compound, space group, case, method, remark, result, experiment
α-AlLiO2, R-3m, temperature: 300, Boltzmann equation in r2SCAN, -, "average lattice thermal conductivity at room temperature (r2SCAN) 24.0 W/(m·K); lowest principal lattice thermal conductivity at room temperature from the phonon Boltzmann equation with r2SCAN force constants 10.86 W/(m·K); lattice thermal conductivity anisotropy ratio κ_max/κ_min at room temperature (BTE, r2SCAN) 2.82; mean ratio of phonon line width to phonon frequency at room temperature (DFT-BTE, r2SCAN) 1.40 %; ratio of coherence conductivity κ_c to total lattice thermal conductivity κ_L at room temperature (BTE with the r2SCAN functional) 2.00 %", "AlLiO2 (P41212): thermal conductivity 13.5 W/(m K) (300 K, experimental value quoted from Ortiz et al.)"
BeS2Zn, I-42d, temperature: 300, HSE06, -, "κ_L along the highest-κ_L direction (BTE, HSE06, 300 K) 21.39 W/(m·K); isotopically pure mean κ_L at room temperature (HSE06, BTE) 22.29 W/(m·K); HSE06-BTE ratio of four-phonon to total scattering for heat-conducting modes at room temperature 6.8 %; MFP below which phonons contribute 50% of κ_lat at room temperature (HSE06, BTE) 247.2 nm; BTE-calculated a-axis lattice thermal conductivity κ_L at room temperature at the HSE06 level 21.39 W/(m·K); κ_L along b at room temperature (BTE, HSE06) 21.39 W/(m·K)", -
Al2BeSe4, Fd-3m, -, r²SCAN, -, modulus of elasticity in shear 50 GPa; Young's modulus 124 GPa, -
PaTa2B3O12, C2/c, (010) surface, r²SCAN, -, E_surf 0.64 J/m^2, -
BaCaMgTe3, Pnma, -, "r2SCAN with the gap of HSE06, with independent particles", -, film k at 532 nm 0.00; optical constant n of the film at a wavelength of 532 nm 2.62, -
Re2CoGaGe4, Pnn2, -, PBEsol, -, bulk modulus K 186 GPa, -
Al5CuS8 thiospinel, -, temperature: 300, r²SCAN, -, c-axis κ_lat at room temperature from first-principles Boltzmann transport (r²SCAN) 7.90 W/(m·K), -
As2Li3Y, P-3m1, -, "r2SCAN with the gap of HSE06, with independent particles", -, largest principal refractive index at 1310 nm 3.34, -
BBeGaO4, I-4, -, HSE06, -, computed minimum direct energy gap 6.22 eV, -
GeO5W, I-4, -, r²SCAN, -, atomic volume 12.0 Å³/atom, -
O2Pd, P-3m1, -, r²SCAN, -, net magnetic moment μ 0.00 μB per atom, -
Au2BaS4Sn, I222, -, r2SCAN+rVV10, -, largest principal value of the r2SCAN BTE lattice thermal conductivity tensor at room temperature 1.69 W/(m·K), -
BaPo(10-10) surface, P63/mmc, -, r2SCAN+rVV10, -, VBM depth below vacuum 4.58 eV, -
As4B2BeSi, I-4, -, r²SCAN, -, atomic volume 16.2 Å³/atom, -
Hf2CCl2, P-3m1, -, r²SCAN, -, heat of formation -1.67 eV atom⁻¹, -
PbBi3, R-3m, -, r2SCAN+rVV10, -, calculated density 10.33 g/cm3; decomposition energy ΔE_d (compound minus competing phases) 61 meV atom⁻¹; cohesive energy per atom 2.62 eV atom⁻¹; Fermi-level density of states 0.68 per eV per atom, -
FHf2InN4Na2, R-3m, temperature: 300, HSE06, -, "κ_L along the highest-κ_L direction (BTE, HSE06, 300 K) 13.11 W/(m·K); isotopically pure mean κ_L at room temperature (HSE06, BTE) 9.46 W/(m·K); HSE06-BTE ratio of four-phonon to total scattering for heat-conducting modes at room temperature 11.8 %; MFP below which phonons contribute 50% of κ_lat at room temperature (HSE06, BTE) 16.7 nm; BTE-calculated a-axis lattice thermal conductivity κ_L at room temperature at the HSE06 level 13.11 W/(m·K); κ_L along b at room temperature (BTE, HSE06) 13.11 W/(m·K)", -
(PH2F2)(BF4), P1, -, "a search for other structures (r2SCAN+rVV10, from learned potentials' guesses)", -, energy above this phase of the most stable alternative polymorph from a structure search -33 meV atom⁻¹, -
O21Sc4Si6Y2, C2, -, r²SCAN, -, modulus of elasticity in shear 71 GPa; Young's modulus 185 GPa, -
InN2Ta(112) surface, I-42d, -, r2SCAN+rVV10, -, E_surf 0.90 J/m^2, -
Pb6TiO8, P21/c, -, r²SCAN, -, net magnetic moment μ 0.00 μB per atom, -
CaCl2HLaO, P4/nmm, -, r²SCAN, -, heat of formation -2.61 eV atom⁻¹, -
AsInMg4Se4(10-11) surface, R3m, -, r²SCAN, may be polar, E_surf 0.63 J/m^2, -
C4Cr3Tc2, P63/mmc, -, r²SCAN, -, "ρ_ph(300 K) along the best-conducting direction (r2SCAN, SOC-corrected where applicable) 11.96 μΩ cm", -